Calculated properties

PBE+D3(BJ) gives SnO (Cmc21) (at 1.5 GPa) a volume per atom of 17 Å³ per atom. Experiment gives SnO (Cmc21) at ambient pressure a volume of 19.88 Å³/atom (diffraction).
PBE predicts that NbN (Fm-3m) has a formation energy from the elements of -1.2 eV atom⁻¹. In the lab, NbN (phase not stated) shows a formation enthalpy of -237.7 kJ/mol, or -1.232 eV/atom (298 K).
PBEsol predicts that AuCu3-type LaPd3 (-3% (001) biaxial strain, out-of-plane dimension fixed) has a lowest optical phonon frequency at Γ (imaginary shown as negative) of 113.1 cm-1.
PBEsol gives cubic Al4AsP3 (P-43m) (+0.75% equibiaxial strain in (111)) (remark: without LO-TO splitting) a highest Γ-point phonon frequency of 420 cm-1.
MACE-MPA-0 (machine-learned potential) predicts that rhombohedral TiHf3C3N (R3m) has a volume per atom of 12 Å³ per atom.
PBE gives rhombohedral Ca2PI (R-3m) (-1.2% strain applied along the [11-20] axis) (remark: doubtful) an effective mass of electrons of 0.48 m0.
PET-OMAD-S (machine-learned potential) gives Al4P3N (P-43m) (remark: without LO-TO splitting) a highest Γ-point phonon frequency of 513 cm-1.
MACE-MPA-0 (machine-learned potential) predicts that GdCuSn (P63mc) (-1% uniaxial strain along [1-100]) has an E_strain of 0.829 meV atom⁻¹ and a stress along the uniaxial loading direction (positive for tension) of -1.195 GPa.
LDA predicts that PbGeSi2N4O2 (P1) has an effective mass of electrons of 0.59 m0.
PBE predicts that orthorhombic HfNbSiGe (Pmmm) has a theoretical band-gap energy of 0.0 eV.
MACE-MPA-0 (machine-learned potential) predicts that monoclinic Hf2Zr3VN6 (C2) (-3% strain applied along the [010] axis) has a volume per atom of 11 Å³ per atom.
PBEsol gives monoclinic W2MoSi6 (C2/m) a d_min(Si–first shell) of 2.584 angstrom and a distance from silicon to the furthest atom in its first coordination sphere of 2.625 angstrom.
GLLB-SC predicts that body-centered tetragonal ZnO has a hole effective mass mh* harmonically averaged over directions of 0.520 m0. When ZnO (wurtzite, P63mc) is measured, the hole mass is 0.6 m_e (298 K).
vdW-DF gives cubic RuNi2Pb (Fm-3m) (remark: without LO-TO splitting) a highest Γ-point phonon frequency of 149 cm-1.
PBE gives PdNi7Si8 (Pm) (-1% biaxial strain in the (010) plane) a distance from silicon to the furthest atom in its first coordination sphere of 2.797 angstrom and a strain component in the direction normal to (010) of 1.447 %.
MACE-MPA-0+D3(BJ) (machine-learned potential) gives Zn2SiO4 (I-42d) (+2.25% shear strain between [110] and [001]) an E_strain of 1.183 meV atom⁻¹ and a shear component of the stress tensor of 1.452 GPa.